compound & space group & system & theory & V/N [Å3/atom] & lab value \\
\hline
MgI2 & R-3m & - & PBE+D3(BJ) & 33.6 & MgI2 (P-3m1): volume = 34.18 Å³/atom (150 K, diffraction) \\
PbSnSSe & Pmm2 & - & DFT-PBE & 28.2 & - \\
AlB3N4 & Imm2 & at 0.5 GPa & PBE+D3 & 10.0 & - \\
AlB5As6 & Pm & +3% biaxial strain in the (100) plane & rev-vdW-DF2 & 16.1 & - \\
VWO5 & I4mm & - & DFT-PBE & 16.9 & - \\
Al2PSb & R3m & -1% biaxial strain in the (0001) plane & MACE-MPA-0 (machine-learned potential) & 24.4 & - \\
Ga6N5P & P3m1 & - & DFT-r2SCAN & 12.6 & - \\
PtNi3Si4 & Amm2 & - & MACE-MPA-0 (machine-learned potential) & 12.3 & - \\
BaZr3O6 & P4/mmm & - & DFT-PBE & 14.4 & - \\
cubic CsCdBr3 & - & - & PET-OMat-S (machine-learned potential) & 35.5 & volume = 30.28 Å³/atom (diffraction) \\
In3AlP4 & R3m & -1% biaxial strain in the (0001) plane & DFT-PBEsol & 23.8 & - \\
Hf3Nb2Cr3N8 & Pm & - & MACE-MPA-0 (machine-learned potential) & 10.4 & - \\
K4PbI6 & Pbam & - & DFT (LDA) & 37.6 & - \\
WMoSSe3 & P3m1 & - & PBE+D3(BJ) & 19.1 & - \\
Si3Sb4 & Fd-3m & - & DFT-PBE & 26.8 & - \\
InAs & - & -1.6% biaxial strain in the (001) plane & r2SCAN+D3(BJ) & 27.7 & unstrained InAs (F-43m): volume = 27.79 Å³/atom (diffraction) \\
Bi5Sb3 & R3m & - & DFT-PBE & 35.2 & - \\
Ta3HfC2 & P6_3/mmc & - & DFT-PBE & 14.4 & - \\
Pt4GeV & P-6m2 & -1.2% biaxial strain in the (0001) plane & DFT-PBEsol & 14.6 & - \\
Cd6P3As & R-3m & - & DFT-PBEsol & 23.8 & - \\
Ta2PAsS6 & Cm & - & PBE+D3(BJ) & 19.8 & - \\
Tm2Cr4Ru13 & R3m & - & DFT-PBE & 15.1 & - \\
RuNiAl2 & P4/mmm & - & DFT-PBE & 12.9 & - \\
La2MnHfO6 & P4/mmm & at 6 GPa & MACE-MPA-0 (machine-learned potential) & 13.1 & - \\